Simulation summary

[PET-OMAD-S (machine-learned potential)] Ca₂CuSi (Amm2, no. 38): volume = 23 Å³/atom
[PET-OMat-S (machine-learned potential)] Ba₃P₂ (P3̄m1, no. 164): volume = 37 Å³/atom
[PET-OMat-S (machine-learned potential)] ScAl₂N₃ (I4̄m2, no. 119), ε_[100] = -0.75%, uniaxial: volume = 12 Å³/atom
[vdW-DF] WGe₂ (I4/mmm, no. 139), (001)-plane biaxial strain: +2%: volume = 17 Å³/atom
[LDA] In₅NP₃As (Imm2, no. 44): volume = 23 Å³/atom
[r²SCAN] Ba2CN2Br2 (C2/m): volume = 27 Å³/atom
[HSE] CdBiO2I (I4mm): volume = 21 Å³/atom
[vdW-DF2] CsKRb₂Mg₄Sb₄ (I4mm, no. 107): volume = 37 Å³/atom
[HSE] Cd3SbClI2 (Pm): volume = 39 Å³/atom
[GFN1-xTB (tight binding)] 2H-WS₂, ε_[112̄0] = +1.5%, uniaxial: volume = 17 Å³/atom; vs experiment: unstrained WS2 (P63/mmc): volume = 17.68 Å³/atom (diffraction)
[r²SCANh] InBiS₂ (R3̄m, no. 166): volume = 26 Å³/atom
[HSE] MgMoRh₂ (Cmmm, no. 65): volume = 14 Å³/atom
[HISS+SOC] B19 NbPt: volume = 16 Å³/atom
[HSE] Ca₄N₂ClI (P6̄m2, no. 187), pressure: 2 GPa: volume = 20 Å³/atom
[rev-vdW-DF2] W₂IrAg (Pmmm, no. 47): volume = 15 Å³/atom
[r²SCAN] Sn3Ge2SiN8 (R3m), at 3 GPa: volume = 11 Å³/atom